Calculated properties

At the DFT (r2SCAN) level, the La-Ni-Ru compound La2NiRu (No. 11) shows a field gradient Vzz (Ni) of 2.89 ×10²¹ V/m², a field gradient's asymmetry (Ni) of 0.02, a quadrupole coupling size (Ni) of 11.3 MHz, a highest NQR line (Ni) of 5.66 MHz, a field gradient Vzz (Ru) of 5.98 ×10²¹ V/m² and a field gradient's asymmetry (Ru) of 0.87.

At the DFT (r2SCAN) level, Ti2FeGe2 (P4/mbm) shows a volume of 15.0 Å³ per atom.

According to DFT (r2SCAN), the Zn-In compound Zn5In (No. 123) has a mean Bader charge (Zn) of -0.01 e and a mean Bader charge (In) of 0.04 e.

At the r²SCAN+U level, WPO5 (No. 19) shows a hole mass (along a) of 0.58 m_e, a hole mass (along b) of 8.6 m_e and a hole mass (along c) of 47 m_e.

At the r²SCAN+rVV10 level, VTe4Br (No. 15) shows a calculated band gap of 0.42 eV.

According to DFT (r2SCAN), the scandium titanium boride ScTi2B6 (No. 191) has a field gradient Vzz (Sc) of 0.97 ×10²¹ V/m², a field gradient's asymmetry (Sc) of 0.00, a quadrupole coupling size (Sc) of 5.17 MHz, a highest NQR line (Sc) of 1.11 MHz, a field gradient Vzz (Ti) of 2.51 ×10²¹ V/m² and a field gradient's asymmetry (Ti) of 0.00.

According to r²SCAN+rVV10, GeAs (No. 160) has a states at the Fermi level per eV per atom of its element (Ge 4s) of 0.009, a states at the Fermi level per eV per atom of its element (Ge 4p) of 0.008, a states at the Fermi level per eV per atom of its element (As 4s) of 0.003 and a states at the Fermi level per eV per atom of its element (As 4p) of 0.024.

According to DFT (r2SCAN), the strontium iridium antimonide SrIrSb (No. 62) has a mean Bader basin volume (Sr) of 17.9 Å³, a mean Bader basin volume (Ir) of 27.6 Å³ and a mean Bader basin volume (Sb) of 24.8 Å³.

According to DFT (r2SCAN), the copper hafnium selenide Cu4HfSe4 (No. 121) has an electron density of states mass of 0.34 m_e, an effective density of conduction states at 300 K of 5e+18 per cm³, a distance to the next conduction band of 0.53 eV, a hole mass of 1.3 m_e, a hole density of states mass of 2.7 m_e and an effective density of valence states at 300 K of 1.1e+20 per cm³.

At the r²SCAN+rVV10 level, C10H10O4 (P-1) shows a volume of 9.0 Å³ per atom. In the lab, it shows a volume of 9.58 Å³/atom (120 K, diffraction).

At the DFT (r2SCAN) level, the Sr-Mg-Ag-Al compound SrMgAg4Al2 (No. 166) shows a quadrupole coupling size (Mg) of 0.358 MHz, a highest NQR line (Mg) of 0.107 MHz, a field gradient Vzz (Al) of 1.30 ×10²¹ V/m², a field gradient's asymmetry (Al) of 0.00, a quadrupole coupling size (Al) of 4.59 MHz and a highest NQR line (Al) of 1.38 MHz.

At the DFT (r2SCAN) level, the Ca-La-Ni compound Ca3La3Ni4 (No. 38) shows an interband ε2 (0.5 eV) of 73, an interband ε2 (0.75 eV) of 49, an interband ε2 (1 eV) of 39, an interband ε2 (1.25 eV) of 31, an interband ε2 (1.5 eV) of 25 and an interband ε2 (2 eV) of 19.

According to DFT (r2SCAN), the barium platinum germanide BaPtGe (No. 198) has an elastic constant (C11) of 98.9 GPa, an elastic constant (C12) of 60.2 GPa and an elastic constant (C44) of 29.2 GPa.

According to DFT (r2SCAN), La12Cr5C15 (P-62m) has an electrons per atom (filled shells, C 2p) of 3.1 and a band centre from the Fermi level (filled shells, C 2p) of -3.04 eV.

According to r²SCAN+rVV10, the potassium gold bromide K5AuBr4 (No. 12) has an electron mass (along b) of 0.33 m_e, an electron mass (at 15° from the normal to the bc plane) of 23 m_e and an electron mass (at 15° from c) of 44 m_e.

According to DFT (r2SCAN), NiAs-type MgSe has an elastic constant (C11) of 121 GPa, an elastic constant (C12) of 47.1 GPa, an elastic constant (C13) of 27.3 GPa, an elastic constant (C33) of 150 GPa and an elastic constant (C44) of 29.9 GPa.

At the DFT (r2SCAN) level, the Nb-Pd-Sn compound NbPdSn (No. 194) shows a reflectance (450 nm) of 45 %, a reflectance (550 nm) of 45 %, a reflectance (633 nm) of 46 % and a reflectance (650 nm) of 48 %.

At the DFT (r2SCAN) level, La2ScSbO7 (No. 74) shows an electrons per atom (filled shells, La 5d) of 1.1, a band centre from the valence band top (filled shells, La 5d) of -2.55 eV, an electrons per atom (filled shells, La 4f) of 0.2, a band centre from the valence band top (filled shells, La 4f) of -1.63 eV, an electrons per atom (filled shells, Sc 3d) of 1.1 and a band centre from the valence band top (filled shells, Sc 3d) of -2.15 eV.

At the r²SCAN+rVV10 level, C2H5N4O3PZn (No. 15) shows an electron density of states mass of 7.4 m_e, an effective density of conduction states at 300 K of 5.1e+20 per cm³, a distance to the next conduction band of 0.00 eV, a hole mass of 4.9 m_e, a hole density of states mass of 5.9 m_e and an effective density of valence states at 300 K of 3.6e+20 per cm³.

At the hybrid DFT (HSE06) level, the calcium cerium thorium phosphide Ca3Ce2ThP6 (No. 12) shows a calculated least direct gap of 1.34 eV, a calculated band gap with spin-orbit coupling of 1.04 eV and a calculated least direct gap with spin-orbit coupling of 1.29 eV.

According to r²SCAN+rVV10 shifted to the HSE06 gap, the cesium protactinium telluride Cs3PaTe8 (No. 121) has a refractive index at 589 nm (across c) of 2.75 and a refractive index at 589 nm (along c) of 3.23.

At the r²SCAN+rVV10 level, Sn3S2Cl2 (No. 12) shows an electron mass within layers of 0.29 m_e, an electron density of states mass of 0.29 m_e, an effective density of conduction states at 300 K of 4e+18 per cm³, a distance to the next conduction band of 1.18 eV, a hole mass of 0.41 m_e and a hole mass within layers of 0.31 m_e.

At the DFT (r2SCAN) level, the La-Ir-Ga compound LaIrGa (No. 189) shows a colour CIELAB (L*) of 76, a colour CIELAB (a*) of 2, a colour CIELAB (b*) of -3 and a colour CIELAB (C*) of 3.

At the DFT (r2SCAN) level, the Ca-Au-Al compound CaAuAl (No. 62) shows a mean Bader charge (Ca) of 1.38 e, a mean Bader charge (Au) of -2.56 e and a mean Bader charge (Al) of 1.18 e.

At the DFT (r2SCAN) level, the strontium bismuth scandium oxide Sr2BiScO6 (No. 225) shows a highest NQR line (O) of 1.38 MHz.

At the DFT (r2SCAN) level, the copper plutonium zirconium sulfide CuPuZrS4 (No. 74) shows a states at the Fermi level of 0.21 per eV per atom.

According to DFT (r2SCAN), the Ca-Ag-Ga-Al compound Ca2Ag3Ga4Al (No. 115) has a resistivity times mean free path along worst axis of 17.8 ×10⁻¹⁶ Ω m².

At the DFT (r2SCAN) level, the iron germanide Fe2Ge (No. 164) shows an absorption of a small sphere in water (400 to 700 nm) of 19 μm²/μm³ and an absorption of a small sphere in water (700 to 1350 nm) of 5.9 μm²/μm³.

According to DFT (r2SCAN), the strontium tantalum sulfide SrTaS3 (No. 62) has a field gradient Vzz (Sr) of 2.14 ×10²¹ V/m², a field gradient's asymmetry (Sr) of 0.89, a quadrupole coupling size (Sr) of 15.8 MHz, a highest NQR line (Sr) of 2.46 MHz, a field gradient Vzz (Ta) of -14.1 ×10²¹ V/m² and a field gradient's asymmetry (Ta) of 0.42.

According to DFT (r2SCAN), the Pt-Cu-Au compound PtCuAu2 (No. 123) has a mean Bader basin volume (Pt) of 17.4 Å³, a mean Bader basin volume (Cu) of 10.9 Å³ and a mean Bader basin volume (Au) of 16.9 Å³.

At the DFT (r2SCAN) level, the barium neodymium cobalt sulfide BaNd2CoS5 (No. 140) shows an electron effective mass of 2.20 electron masses.

At the r²SCAN+rVV10 level, GdBiTe3 (R3m) shows an electron density of states mass of 1.6 m_e, an effective density of conduction states at 300 K of 4.9e+19 per cm³, a distance to the next conduction band of its spin of 0.11 eV, a hole mass of 0.65 m_e, a hole density of states mass of 0.88 m_e and an effective density of valence states at 300 K of 2.1e+19 per cm³.